sinoite (disilicon dinitride oxide) by GGA-PBE → unit-cell edge length a 8.963 angstrom, lattice constant b 5.549 angstrom, c 4.897 angstrom; vs experimental value: a = 8.871, b = 5.491, c = 4.85 Å (diffraction, on the paper's own axes)